First-principles data

Task: estimate the AM05 result for Sr2PdCu (R3m).
Answer: calculated energy gap 0.0 eV

Q: What does mBEEF give for Ba3Sc4O9 (R-3)?
A: The calculated energy gap is 4.3 eV.

In experiments on NaSn0.5Mn0.5S2 (alloy, trigonal, R-3m), the band gap is 0.7 eV.
Task: estimate the PBE0 result for Na2MnSnS4 (I-4).
Answer: calculated energy gap 3.8 eV

Q: What does DD-r²SCANH give for SiAsN (P2_13)?
A: The calculated energy gap is 1.6 eV.

When unstrained InSb (F-43m) is measured, the band gap is 0.16 eV.
Task: estimate the HSE12 result for wurtzite indium antimonide (+4.5% shear deformation between [0001] and [1-100]).
Answer: calculated energy gap 0.5 eV

Task: estimate the DD-PBE0 result for Rb2SiF2Cl4 (C2/m).
Answer: calculated energy gap 8.2 eV

Task: estimate the HSE06 result for AgZn2GaO4 (I-42m).
Answer: calculated energy gap 1.6 eV

Q: What does HISS+SOC give for B5N3P2 (Cm)?
A: The calculated energy gap is 0.0 eV.

Task: estimate the HSE06 result for AgCuPS4 (I-4).
Answer: calculated energy gap 0.0 eV

Task: estimate the r2SCAN result for HgBe4S5 (I-4m2) (-1% uniaxial strain along [110]).
Answer: calculated energy gap 2.4 eV

Q: What does PBEsol0 give for Al2BN2P (Imm2)?
A: The calculated energy gap is 2.4 eV.

Q: What does LDA give for Ba3As2P4N8O6 (P-1) (+1.2% uniaxial strain along [001])?
A: The calculated energy gap is 3.6 eV.

Task: estimate the r²SCANh+SOC result for Cd2HgSe2Te (Cm).
Answer: calculated energy gap 0.7 eV

Task: estimate the HSE06 result for MgHgSe2 (I-42d) (+2% uniaxial strain along [001], other dimensions held).
Answer: calculated energy gap 1.6 eV

Q: What does revTPSS give for Li3MoO3F3 (R3)?
A: The calculated energy gap is 4.3 eV.

Q: What does r2SCAN give for BeCd2Zn5S8 (R3m)?
A: The calculated energy gap is 2.1 eV.